First-principles data

| Compound | Symmetry | Case | Theory | Remark | Result | observed |
|---|---|---|---|---|---|---|
| YAgPb | P$\bar{6}$2m | (11$\bar{2}$1) surface plane | r²SCAN | - | surface energy 1.0 J/m² | - |
| CdZn4Se5 | I-4 | - | HSEsol | - | calculated band gap 2.1 eV | Cd0.2Zn0.8Se (alloy, zincblende, F-43m): band gap = 2.37 eV (film, 300 K, spectroscopic ellipsometry) |
| AuGeTe | Pca21 | - | r²SCAN+rVV10 | - | formation energy 0.0 eV per atom | - |
| ScHf$_2$N$_3$ | P$\bar{3}$m1 | - | r²SCAN+rVV10, for the best-conducting or the mean polarisation | - | energy of the lowest plasmon for the best-conducting or the mean polarisation 2.81 eV | - |
| Cu$_2$HgGeSeS$_3$ | Cm | - | r²SCAN+rVV10 | - | formation energy -0.4 eV per atom | - |
| CuCd2GaTe4 | I-42m | - | r²SCAN | - | electronic permittivity 9.47 | - |
| rock-salt ZrN | Fm$\bar{3}$m | - | r²SCAN | - | least plasma energy over polarisations 8.89 eV; ratio of the second-greatest to the greatest of the three principal plasma energies 1; share of sunlight that a flat surface absorbs 10 %; transmittance of daylight through a film 10 nm thick 68 %; plasmonic quality −ε1/ε2 at 633 nm 10.46; reflectance at 633 nm 95 % | - |
| AgIn$_5$Se$_8$ | P$\bar{4}$2m | - | r²SCAN | - | lattice thermal conductivity along a at 300 K by the Boltzmann equation in r2SCAN 2.55 W/(m K); lattice thermal conductivity along b at 300 K by the Boltzmann equation in r2SCAN 2.55 W/(m K); lattice thermal conductivity along c at 300 K by the Boltzmann equation in r2SCAN 1.03 W/(m K); free path beyond which half of the heat is carried at 300 K by the Boltzmann equation in r2SCAN 33.7 nm; mean lattice thermal conductivity with one isotope of each element at 300 K by the Boltzmann equation in r2SCAN 2.06 W/(m K); share of the heat-carrying phonons' scattering that is by four-phonon collisions at 300 K by the Boltzmann equation in r2SCAN 20.6 % | - |
| Mg$_4$Se$_3$S | R3m | temperature: 300, mass of: Se, mass: 32.1 | Boltzmann equation in r²SCAN, with Se's mass set to 32.1 | - | mean lattice thermal conductivity at 300 K by the Boltzmann equation in r2SCAN, with one element's mass changed 24.87 W/(m K); lattice thermal conductivity in its best direction at 300 K by the Boltzmann equation in r2SCAN, with one element's mass changed 25.84 W/(m K); lattice thermal conductivity in its worst direction at 300 K by the Boltzmann equation in r2SCAN, with one element's mass changed 22.93 W/(m K); ratio of the best direction's lattice thermal conductivity to the worst's at 300 K by the Boltzmann equation in r2SCAN, with one element's mass changed 1.13; mean lattice thermal conductivity with one isotope of each element at 300 K by the Boltzmann equation in r2SCAN, with one element's mass changed 26.31 W/(m K); mean width of the phonons, as a share of their frequency, at 300 K by the Boltzmann equation in r2SCAN, with one element's mass changed 0.76 % | - |
| Sc$_5$AsS$_4$ | Immm | - | isotropic Eliashberg theory in r²SCAN | - | superconducting temperature by isotropic Eliashberg theory in r2SCAN, with any correction for spin-orbit coupling 3.8 K | - |
| DyZn5 | P6/mmm | (30-31) surface | r²SCAN | - | surface energy 1.4 J/m² | - |
| Cu2BS3 | Cmc21 | (001) surface | r²SCAN | - | surface energy 0.5 J/m² | - |
| Ho$_2$Hf$_2$O$_7$ | Fd$\bar{3}$m | - | r²SCAN | 4f levels left out | calculated band gap 3.5 eV | - |
| Ag$_2$MgGeTe$_4$ | I$\bar{4}$ | - | r²SCAN | - | electronic permittivity by r2SCAN 9.85 | - |
| InSb-I | - | - | HSE | - | calculated least direct gap 0.37 eV | band gap = 0.17 eV (zincblende, 300 K) |
| Ti$_3$MoAl$_2$ | P$\bar{3}$m1 | - | r²SCAN | - | resistivity at 300 K of a square wire 8 nm wide in r2SCAN, with any correction for spin-orbit coupling 106.3 μΩ cm; Drude lifetime of the electrons at 300 K in r2SCAN, with any correction for spin-orbit coupling 32.1 fs; phonon-limited resistivity at 77 K by Ziman's formula in r2SCAN, with any correction for spin-orbit coupling 6.93 μΩ cm; plasma energy in r2SCAN, with any correction for spin-orbit coupling 1.59 eV; rise of the phonon-limited resistivity with temperature at 300 K in r2SCAN, with any correction for spin-orbit coupling 0.385 % per K; ratio of the highest to the lowest resistivity by direction in r2SCAN, with any correction for spin-orbit coupling 1.15 | - |
| TlLaTe$_4$ | P4/nbm | - | r²SCAN+rVV10 | - | density 6.79 g/cm³; cohesive energy 3.67 eV/atom | - |
| ZnAl4As4Se | R3m | - | HSE | - | lattice thermal conductivity along a at 300 K by the Boltzmann equation in HSE06 27.13 W/(m K); lattice thermal conductivity along b at 300 K by the Boltzmann equation in HSE06 27.13 W/(m K); lattice thermal conductivity along c at 300 K by the Boltzmann equation in HSE06 14.73 W/(m K); free path beyond which half of the heat is carried at 300 K by the Boltzmann equation in HSE06 114.3 nm; mean lattice thermal conductivity with one isotope of each element at 300 K by the Boltzmann equation in HSE06 23.43 W/(m K); share of the heat-carrying phonons' scattering that is by four-phonon collisions at 300 K by the Boltzmann equation in HSE06 12.0 % | - |
| chalcopyrite InGaP$_2$ | - | - | r²SCAN+rVV10 | - | volume 23 Å³ per atom | - |
| CaUPt2Ge2 | Imm2 | - | r²SCAN | - | width of the hyperbolic range of photon energy 0.00 eV; chroma C* 4; lightness L* 77; redness a* 0.00; yellowness b* 4; share of sunlight that a flat surface absorbs 47 % | - |
| CoBe8 | I4/mmm | - | GGA-PBEsol | - | mean spin polarisation of a current that phonons alone scatter -8 %; largest spin polarisation along any direction of a current that phonons alone scatter 12 %; size of the mean spin polarisation of a current that phonons alone scatter 8 %; phonon-limited resistivity at 300 K along the best direction 9.61 μΩ cm | - |
| MgCrO$_4$ | Cmcm | - | HSE | - | calculated least direct gap 3.86 eV | - |
| Ag2SiO3 | P212121 | - | G₀W₀@r²SCAN, before the exciton | - | calculated band gap by G0W0, before the exciton 2.34 eV | - |
| Cs$_3$Sn$_2$I$_7$ | I4/mmm | - | r²SCAN+rVV10, without spin-orbit coupling, over all directions | - | electron effective mass 0.20 electron masses | - |